Computed values

| Crystal | Space group | System | lab value | Method | Remark | Highest zone-center phonon [cm-1] |
|---|---|---|---|---|---|---|
| ZnTe | - | - | highest zone-centre phonon 176.8 cm⁻¹ (inelastic neutron scattering at room temperature) | PBEsol | without LO-TO splitting | 182 |
| ordered Mg0.5Cd0.5Se | R3m, No. 160 | -1% biaxial strain in the (10-10) plane | - | PBE | without LO-TO splitting | 273 |
| 4H-Ge | P63/mmc | -4.5% biaxial strain in the (0001) plane, other dimensions held | unstrained Ge (Fd-3m): highest zone-centre phonon 301 cm⁻¹ (Raman spectroscopy) | PET-OMAD-S (machine-learned potential) | without LO-TO splitting | 315 |
| ordered In0.5Ga0.25Al0.25P | R3m, No. 160 | at 1 GPa | - | PBEsol | without LO-TO splitting | 437 |
| B1 HfC | - | -3% biaxial strain in the (110) plane | - | MACE-MPA-0 (machine-learned potential) | without LO-TO splitting | 477 |
| Al3P2As | P3m1, No. 156 | - | - | MACE-MPA-0 (machine-learned potential) | without LO-TO splitting | 430 |
| Sb2Te3 | R-3m, No. 166 | -1.5% biaxial strain in the (0001) plane, other dimensions held | unstrained Sb2Te3 (rhombohedral, R-3m): highest zone-centre phonon 165 cm⁻¹ (Raman spectroscopy) | CHGNet 0.3.0+D3(BJ) (machine-learned potential) | without LO-TO splitting | 143 |
| LuAg2RuO4 | C2/m, No. 12 | - | - | SevenNet-0 (machine-learned potential) | without LO-TO splitting | 530 |